DFT results

rhombohedral Cd4MgSTe4 (R3m, #160) | r2SCAN meta-GGA | hole effective mass (harmonic mean over directions): 0.296 mₑ
cubic F6PbW (Fm-3m, #225), same cell size and shape as CaWF6 | DFT-LDA (remark: doubtful: the average over energy may be far from the value at the Fermi level itself, and can even change the other way) | D(E) averaged from about 0.2 eV below to about 0.2 eV above E_F: 1.817 states/eV per atom
BaCu2P4 (Fddd), on the lattice of BaAu2P4 | r2SCAN meta-GGA | calculated E_g^dir: 0.499 eV
tetragonal As2Ni2Zr (I4/mmm, #139) | HSE06 hybrid DFT | E_f: -0.64 eV/atom
tetragonal Ba4BiOSb (I4mm, #107) | DFT (PBEsol) | electron band mass: 0.16 mₑ
tetragonal AgCa2In (P4/mmm, #123) | r2SCAN+SOC | mean atomic volume: 26.7 Å³ per atom
rhombohedral Be3MgSeTe3 (R3m, #160), ε_[0001] = -2.4%, uniaxial | GFN1-xTB (tight binding) (remark: without LO-TO splitting) | maximum zone-center phonon frequency (no LO-TO splitting): 671 cm⁻¹
monoclinic ordered Al1.5Ga0.5O3 (Pc, #7), uniaxial strain ∥ [010]: +2%, transverse dimensions constant | DFT (PBEsol) | calculated E_g^dir: 4.268 eV [lab value: Al1.5Ga0.5O3 (alloy, R-3c): band gap 7.88 eV (film, XPS energy-loss onset)]
monoclinic Ag2AuPd5 (P2/m, #10) | PET-OMat-S (machine-learned potential) | mean atomic volume: 16.2 Å³ per atom
monoclinic Al2Ga2Sb2SnTe (C2, #5) | PET-OMAD-S (machine-learned potential) | B_0: 45 GPa
rhombohedral GeSc2Zn3 (R-3m, #166) | HSE06 hybrid DFT (remark: without LO-TO splitting) | maximum zone-center phonon frequency (no LO-TO splitting): 275 cm⁻¹
monoclinic InPdSr (C2/m, #12) | PET-OMat-S (machine-learned potential) | lowest zone-centre optic mode frequency (negative when imaginary): 66.08 cm⁻¹
Ga2AlBAs4 (I-42m) | r2SCAN meta-GGA (remark: without LO-TO splitting) | maximum zone-center phonon frequency (no LO-TO splitting): 571 cm⁻¹
orthorhombic CaO3Pd (Cmcm, #63) | DFT (PBEsol) | B_0: 157 GPa
rhombohedral GeSbScTe4 (R3m, #160) | r2SCAN+SOC (remark: doubtful: the gap is so narrow that the bands may be crossed or inverted) | calculated E_g^dir: 0.067 eV
tetragonal ordered MgS0.2Se0.8 (I4/mmm, #139), +1.5% isotropic strain within the (001) plane | BEEF-vdW | energy relative to the unstrained structure: 3.496 meV/atom | average in-plane stress (σ_xx + σ_yy)/2 (tensile > 0): 1.771 GPa